Simulation summary

Calculations on hcp zinc (pressurized to 10 GPa) with DFT-LDA yield a calculated VBM–CBM gap of 0.00 eV. In experiments on Zn (P63/mmc) at ambient pressure, the band gap is 0 eV (a metal, no gap).